Simulation summary

TaGa3 (I4/mmm), -1% biaxial strain in the (001) plane by DFT (PBEsol) => volume 15.3 Å3/atom [lab value: unstrained TaGa3 (I4/mmm): volume = 16.05 Å³/atom (diffraction)]
Ba3ZrTi2O9 (Pmm2), at 1.5 GPa by r²SCAN+rVV10 (remark: doubtful) => direction-averaged hole mass m_h (harmonic mean) 1.329 m0
Mg3PAs (No. 67), ε_biax = -2% in the (100) plane by DFT (PBE) => volume 22.2 Å3/atom
AlB5N6 (P-6m2), at 2 GPa by PBE+D3(BJ) => calculated energy gap 3.29 eV
zincblende SiGe, ε_biax = -1% in the (001) plane by DFT (PBE) => lowest ω_opt(Γ) (< 0 if imaginary) 402.0 cm⁻¹
NiAg (No. 221) by DFT (PBEsol) (remark: doubtful) => density of states within about 0.2 eV of the Fermi energy 1.192 states/eV per atom, spin polarization near the Fermi level -52.47 %
Mn2SSe (No. 166), nonmagnetic calculation by DFT (r2SCAN) (remark: doubtful: it includes the strain energy of another functional's geometry) => ΔE vs. FM start 2003 meV per Mn atom
SnGeO4 (No. 65), +1.8% shear, axes [001] and [010] by DFT (PBEsol) => lowest ω_opt(Γ) (< 0 if imaginary) 116.0 cm⁻¹
ScTaBi2Cl2 (No. 10), pressure: 4 GPa by PBE+D3(BJ) => a-axis length 6.181 Å, lattice parameter b 3.157 Å, c-axis length 6.805 Å, D_calc 8.951 g/cm³, mean nearest-neighbor separation 2.634 Å, ⟨d⟩ from the Bi site to its 6 NNs 3.114 Å
4H-carborundum (No. 186), pressure: 10 GPa by HSE06@PBE => calculated energy gap 3.19 eV [lab value: SiC (4H, P63mc) at ambient pressure: band gap = 3.26 eV (indirect)]
aluminium nitride (AlN) (No. 194) by hybrid DFT (HSE06) => calculated smallest direct gap 3.904 eV [lab value: AlN (F-43m): smallest direct gap = 5.93 eV (film, spectroscopic ellipsometry)]
SmLaRh2Ni2 (No. 44) by PET-OMat-S (machine-learned potential) => lowest ω_opt(Γ) (< 0 if imaginary) 83.72 cm⁻¹
MgCdF4 (No. 65), ε_biax = -0.5% in the (001) plane by PET-MAD-S 1.6 (machine-learned potential) => strain energy 0.296 meV atom⁻¹, mean in-plane stress (negative in compression) -0.716 GPa
triiron silicide (Fe3Si) (No. 223) by DFT (PBEsol) => spin polarization near the Fermi level -6.28 %, largest local spin magnetic moment μ_spin 2.145 μ_B [lab value: Fe3Si (D0_3 (AlFe3 type), Fm-3m): ordered moment = 2.2 μB (for Fe, 0 K, C site)]
Ta3NbN4 (No. 5), +3.38% shear, axes [010] and [100] by DFT (r2SCAN) (remark: doubtful) => average electron effective mass 0.58 m0
Ti3Cu2Al2 (No. 107), ε_biax = -3% in the (001) plane by EAM (force field) (remark: doubtful: it relaxed to a cell whose proportions differ from the given one's by over 8%) => strain energy 7.185 meV atom⁻¹, mean in-plane stress (negative in compression) -2.764 GPa
ZrGeSiO6 (P2) by DFT (r2SCAN) => D_calc 2.918 g/cm³, mean nearest-neighbor separation 1.693 Å, a-axis length 5.313 Å, lattice parameter b 6.123 Å, c-axis length 5.650 Å, conventional-cell β 117.0 degrees
PdVGeSi (No. 6) by PET-OMat-S (machine-learned potential) => B_0 137 GPa
Ga2NP (No. 156) by PET-MAD-S 1.6 (machine-learned potential) => enthalpy of formation -0.33 eV per atom
gamma-titanium monohydride (No. 131), +3% equibiaxial strain in (001), other strain components zero by DFT (PBE) => lowest ω_opt(Γ) (< 0 if imaginary) 182.5 cm⁻¹
MnFePtAl (F-43m) by revPBE => density of states within about 0.2 eV of the Fermi energy 0.571 states/eV per atom, average v_F 1.544 10⁵ m/s, spin polarization near the Fermi level 86.03 %, largest local spin magnetic moment μ_spin 2.928 μ_B
Al2Se2ClBr (No. 25) by PET-MAD-S 1.6+D3(BJ) (machine-learned potential) => Voigt–Reuss–Hill shear modulus 26.12 GPa, Young's modulus (Voigt–Reuss–Hill average) 61.63 GPa, Poisson's ratio (Voigt–Reuss–Hill average) 0.180
CsCl-type rubidium chloride, +2.4% [110] uniaxial strain by DFT (PBEsol) => low-frequency dielectric constant 8.1 [lab value: unstrained RbCl (Fm-3m): static permittivity = 4.91 (298 K, at 5 kHz)]
InNbC2 (No. 186), -4.5% equibiaxial strain in (0001), other strain components zero by HSE06@PBE => calculated energy gap 1.11 eV
SnGeTe2 (No. 12), ε_biax = +1.5% in the (100) plane by DFT (PBE) => volume 30.7 Å3/atom
CoNi2Si6 (No. 71), -1% [010] uniaxial strain by DFT (PBEsol) => density of states within about 0.2 eV of the Fermi energy 0.147 states/eV per atom, strain energy 0.493 meV atom⁻¹, σ (uniaxial, tension positive) -1.334 GPa
TiMoAl4 (No. 38), ε_biax = -1% in the (010) plane by DFT (PBEsol) => maximum first-shell Al–neighbour separation r_max 2.852 Å, lattice strain perpendicular to the (010) planes 1.141 %
PbGe3 (No. 115) by DFT (LDA) => lowest ω_opt(Γ) (< 0 if imaginary) 51.09 cm⁻¹
InAlN2 (No. 156), -0.5% [0001] uniaxial strain by DFT (PBEsol) (remark: without LO-TO splitting) => highest phonon wavenumber at q = 0 (without LO–TO splitting) 711 cm⁻¹
zincite (zinc monoxide) by DFT (PBE) => calculated smallest direct gap 0.744 eV [lab value: band gap = 3.3 eV (hexagonal)]
fluorite-type CoSi2 (Fm-3m) by DFT (PBE) => C44 86.43 GPa [lab value: C44 = 84 GPa (single crystal, 298 K, ultrasonic)]
AlZrN2 (No. 166) by PET-MAD-S 1.6 (machine-learned potential) => Voigt–Reuss–Hill shear modulus 146.2 GPa, Young's modulus (Voigt–Reuss–Hill average) 364.4 GPa, C11 438.2 GPa, C12 169.6 GPa, C13 95.56 GPa, C33 555.1 GPa